DFT results

Task: estimate the DFT (PBEsol) result for Mg2LaYZn4In2 (C222).
Answer: E_f -0.34 eV per atom

Task: estimate the AM05 result for CuGeBi (P3m1) (remark: doubtful: it includes the strain energy of another functional's geometry).
Answer: E_f 0.17 eV per atom

Q: What does r2SCAN+rVV10 give for ZnGeTe2 (P3m1)?
A: The V/N is 28.1 Å^3/atom.

Q: What does DFT (PBEsol) give for Bi2S2Se (Immm) (remark: doubtful)?
A: The CBM effective mass is 0.16 m_e.

Q: What does OFR2 give for NiNbGe (P4/nmm)?
A: The calculated band gap is 0.00 eV.

Task: estimate the DFT-LDA result for theta-manganese mononitride (I4/mmm).
Answer: DOS near EF (about ±0.4 eV) 0.604 states/eV per atom and highest spin magnetic moment among all atomic sites 2.948 μ_B
When MnN (θ, tetragonally distorted rocksalt, I4/mmm) is measured, the ordered moment is 3.3 μB (for Mn, 298 K, neutron powder diffraction).

Task: estimate the DFT (r2SCAN) result for InB4NAs4 (R3m) (+2.4% biaxial strain in the (10-10) plane).
Answer: V/N 14.8 Å^3/atom

Q: What does mBEEF give for ZnAu (P-6m2)?
A: The V/N is 18.4 Å^3/atom.
In the lab, ZnAu (Pm-3m) shows a volume of 15.48 Å³/atom (diffraction).

Task: estimate the rev-vdW-DF2 result for AgBO2 (I-42d).
Answer: bulk modulus 200 GPa

Q: What does DFT (PBEsol) give for CdAg2SiSe2S2 (Pc)?
A: The polycrystalline transverse sound velocity is 1.775 km s⁻¹ and the elastic Debye temperature θD is 209.3 K.

Task: estimate the DFT (PBEsol) result for Ge2MgS2Te (P3m1).
Answer: CBM effective mass 0.15 m_e

Task: estimate the DFT (r2SCAN) result for GaAlInAs2P (Cm).
Answer: V/N 23.8 Å^3/atom

Q: What does LDA+SOC give for Al2BAs3 (I-4m2) (-1.5% biaxial strain parallel to (001))?
A: The calculated direct band gap is 0.808 eV.

Task: estimate the DFT (r2SCAN) result for LuNaTe2 (R-3m) (remark: without LO-TO splitting).
Answer: top zone-centre optical mode 160 cm⁻¹

Q: What does DFT (r2SCAN) give for KRhSe2 (R-3m)?
A: The volumetric mass density is 5.443 g/cm3, the average nearest-neighbor distance ⟨dNN⟩ is 2.709 Å, the lattice parameter along the a axis is 3.854 Å, the lattice parameter c is 21.34 Å and the K-site bond length averaged over the 6 nearest neighbours is 3.231 Å.

Q: What does DD-RSH-CAM give for CdMgSSe (Pmm2) (-0.8% biaxial strain parallel to (010))?
A: The calculated band gap is 3.10 eV.

Task: estimate the DFT (r2SCAN) result for Lu2AsPO8 (I-4m2).
Answer: CBM effective mass 0.55 m_e

Task: estimate the PET-OMAD-S (machine-learned potential) result for TiNi2In (Fm-3m).
Answer: GH 43.27 GPa, Hill Young's modulus EH 118.8 GPa, C11 185.2 GPa, C12 140.7 GPa, C44 67.35 GPa and Poisson's ratio (Voigt–Reuss–Hill average) 0.373

Task: estimate the PET-OMat-S (machine-learned potential) result for Sc2Te (I4/mmm) (+1.5% biaxial strain in the (001) plane) (remark: without LO-TO splitting).
Answer: top zone-centre optical mode 263 cm⁻¹

Q: What does r2SCAN-L give for CaRbCsClI3 (Imm2) (remark: doubtful)?
A: The mh* (harmonic average over directions) is 1.657 m_e.

Q: What does B1WC give for SrSeO4 (I41/a) (-0.75% biaxial strain in the (001) plane)?
A: The calculated band gap is 5.53 eV.

Q: What does DFT (r2SCAN) give for Be3HgS3Se (R3m) (+2% [11-20] uniaxial strain, lateral dimensions fixed)?
A: The static dielectric constant is 10.6.

Task: estimate the vdW-DF-cx result for InRh2Mg (P4/mmm).
Answer: V/N 15.8 Å^3/atom

Q: What does PBEsol+DMFT give for AgRu2 (R32)?
A: The largest lasting magnetic moment of any d shell in the paramagnetic regime is 0.361 μ_B, the largest unscreened (instantaneous) d-shell local moment is 1.636 μ_B and the quasiparticle mass renormalisation is 1.371.